First-principles data

According to PBEsol, Sr2Ru2CP2 (space group #12) has a DOS near EF (about ±0.2 eV) of 0.498 states/eV per atom.

At the r2SCAN level, Nb5CoZn4 intermetallic (space group #123) (at the lattice parameters of Hf5CoZn4) shows a C44 of 75.71 GPa and a maximum local spin moment of 1.885 μ_B.

At the PBEsol level, GeSi12C (space group #160) shows a theoretical electronic band gap of 0.00 eV.

According to HSE06, PuAl3 intermetallic (space group #166) (uniaxial strain ∥ [11-20]: +3.6%) (remark: not the ground state) has a theoretical electronic band gap of 0.00 eV.

According to PBEsol, InGa2 intermetallic (space group #139) ((001) plane strained biaxially by +3%, remaining dimensions unchanged) (remark: doubtful: the k-mesh, or the interpolation on it, may be too coarse) has an elastic strain energy of 13.03 meV atom⁻¹ and a half-trace of the in-plane stress tensor (compression negative) of 2.954 GPa.

At the DD-r2SCANH level, RbGaAsH (space group #186) (at the lattice parameters of RbAlAsH) shows a theoretical electronic band gap of 1.94 eV.

According to MACE-MPA-0 (machine-learned potential), TaCoNiAl5 (space group Pmm2) has a lowest optical phonon frequency at Γ (imaginary shown as negative) of 106.3 cm⁻¹.

According to r2SCAN, WIrNi4 (space group F-43m) has a formation energy per atom of -0.07 eV per atom.

Experimentally, MnSe (P63mc) has a volume of 24.70 Å³/atom (diffraction). At the mBEEF level, manganese(II) selenide (MnSe) (space group #194) (parallel spin configuration) (remark: doubtful: it relaxed to a cell whose proportions differ from the given one's by over 8%) shows a V/N of 20.7 A^3/atom.

At the Hartree-Fock level, SeOH2 (space group #29) shows a theoretical Eg^dir of 10.37 eV.

Measurements on Ag2Se (P212121) find a volume of 19.80 Å³/atom (diffraction). According to r2SCAN, silver(I) selenide (Ag2Se) (space group #63) has a V/N of 22.9 A^3/atom.

At the GAM level, La2TiZnAs2O2 (space group P-4m2) shows a formation energy per atom of -1.53 eV per atom.

According to PET-OMat-S (machine-learned potential), AgCu2Ga5 (space group Cm) has a formation energy per atom of -0.01 eV per atom.

According to PBEsol, barium strontium titanium oxide (Ba5SrTi4O14) (space group #38) (uniaxial strain ∥ [001]: +1%) has a V/N of 13.9 A^3/atom.

According to r2SCAN, LaTaN2O (space group #69) (uniaxial strain ∥ [100]: +1.5%) has a V/N of 13.3 A^3/atom.

At the HSE06 level, LaSc3As4S4 (space group #6) shows a V/N of 20.6 A^3/atom.

At the optB86b-vdW level, Mn2CuC (space group R-3m) shows a magnetization M of 1.20 Bohr magnetons per atom.

According to PBEsol+D3(BJ), cesium aluminum sulfide (CsAlS2) (space group #15) has a harmonic mean of the directional hole effective masses of 2.009 m0.

At the MS0 level, gold indium antimonide (Au6InSb) (space group #25) (remark: doubtful: it includes the strain energy of another functional's geometry) shows a formation energy per atom of -0.06 eV per atom.

At the r2SCAN+rVV10 level, Pd3Ni3GeSi5 (space group #99) (uniaxial strain ∥ [110]: -3.6%) shows a DOS near EF (about ±0.4 eV) of 0.282 states/eV per atom, an elastic strain energy of 13.92 meV atom⁻¹ and an applied uniaxial stress (σ > 0 for tension) of -9.408 GPa.

According to WC, NbW2Ge2Si4 (space group #42) (uniaxial strain ∥ [010]: -2.25%) has a DOS near EF (about ±0.2 eV) of 0.286 states/eV per atom.

At the GLLB-SC level, CaF2 (space group Fm-3m) (+1.5% biaxial strain in the (110) plane) shows a harmonic mean of the directional hole effective masses of 1.038 m0.

According to MACE-MPA-0 (machine-learned potential), Ni7Sn3 intermetallic (space group #12) has a G_VRH of 53.20 GPa, a VRH-averaged elastic modulus E of 142.9 GPa, a Poisson's ratio (Voigt–Reuss–Hill average) of 0.343, a longitudinal acoustic velocity (polycrystalline average) of 4.859 km s⁻¹, an aggregate shear-wave velocity VS of 2.376 km s⁻¹ and a Debye temperature derived from elastic moduli of 333.6 K.

According to r2SCAN, molybdenum manganese iridium germanide (MoMnIrGe) (space group #216) (remark: doubtful; without LO-TO splitting) has a highest-frequency Γ mode without LO–TO splitting of 245 cm⁻¹.